Simulation summary

* ZnMgO₂ (P3m1): PBEsol calculated direct gap E_g,dir 1.692 eV [expt.: ZnMgO2 (alloy, P63mc): band gap = 4.5 eV (film)]